Calculated properties

[HSE] RhPt2NiAl4 in Cmmm: calculated band gap = 0.00 eV
[GGA-PBEsol] Sc2S in P6_3mc: mean density of states in a window of roughly ±0.2 eV centred on EF = 0.906 states/eV per atom
[PET-OMat-S (machine-learned potential)] Sn2Si8GeC in Cm: bulk modulus B0 = 80 GPa
[MACE-MPA-0 (machine-learned potential)] TaRhNi2 in I4/mmm: V/N = 13.4 Å3/atom
[GGA-PBEsol] Ti4AuSiN2 in P-6m2: V/N = 12.5 Å3/atom
[r²SCAN] NaScGeO4 in I-4: density = 3.013 g/cm3, average nearest-neighbor distance = 1.876 Å, unit cell dimension a = 5.040 Å, lattice parameter c = 8.876 Å, average distance from the Sc site to its 4 nearest neighbors = 1.968 Å
[sX-LDA] AlP in P42/mnm: calculated band gap = 2.07 eV [measured: AlP (F-43m): band gap = 2.5 eV (4 K, excitonic edge of the indirect gap)]
[LDA] InGaAlAs3 in C222_1: V/N = 23.9 Å3/atom
[LDA] BaSr5O6 in P-62m: directionally averaged hole effective mass (harmonic mean) = 0.761 m_0, enthalpy of mixing ΔH_mix from the P63/mmc end members BaO and SrO = 11.01 meV atom⁻¹
[r²SCAN] Hf3NbC4 in P4/mmm: mean density of states in a window of roughly ±0.2 eV centred on EF = 0.197 states/eV per atom
[LDA] CaZn4Se5 in I-4m2: V/N = 23.7 Å3/atom
[PET-MAD-S 1.6 (machine-learned potential)] Rh2Ni2Mg3In in Fmmm, +3% biaxial strain in the (100) plane (remark: without LO-TO splitting): ω_max(Γ) = 306 cm⁻¹
[rVV10] ZrSn2Se6 in R-3: formation enthalpy = -0.57 eV per atom
[GGA-PBEsol] Cs2InP in Amm2 (remark: without LO-TO splitting): ω_max(Γ) = 250 cm⁻¹
[GGA-PBEsol] Ta2WRu3 in Amm2: longitudinal sound velocity vl (polycrystalline) = 5.075 km/s, transverse wave speed cT in a polycrystalline solid = 2.401 km/s, ΘD (elastic) = 324.3 K
[MACE-MPA-0 (machine-learned potential)] NaCaCdInBr6 in R3: V/N = 33.4 Å3/atom
[GGA-PBEsol] YbNi2Si2 in I4/mmm, +1.5% biaxial strain in the (100) plane (remark: without LO-TO splitting): ω_max(Γ) = 375 cm⁻¹
[GGA-PBEsol] Ti3Ru in Immm: mean density of states in a window of roughly ±0.2 eV centred on EF = 1.095 states/eV per atom, mean carrier speed at the Fermi energy = 2.766 10⁵ m/s
[HSE] Zr2PdNi3Al2 in P3m1: V/N = 15.1 Å3/atom
[r2SCAN+rVV10] Co7Cu in Fm-3m: V/N = 10.8 Å3/atom
[GGA-PBEsol] Al4PAs2Sb in I-42m: softest optical mode frequency at q = 0 (negative if unstable) = 84.64 cm⁻¹
[PET-OMAD-S (machine-learned potential)] Ga5PAsSb3 in R3m, -0.8% biaxial strain in the (10-10) plane: elastic strain energy = 1.133 meV atom⁻¹, mean in-plane stress σ∥ (positive = tensile) = -0.892 GPa
[LDA] RuIr2 in Cmcm: mean density of states in a window of roughly ±0.4 eV centred on EF = 1.037 states/eV per atom
[vdW-DF3-opt2] As3PSe6 in Pm: calculated lowest direct band-gap energy E_dir = 0.205 eV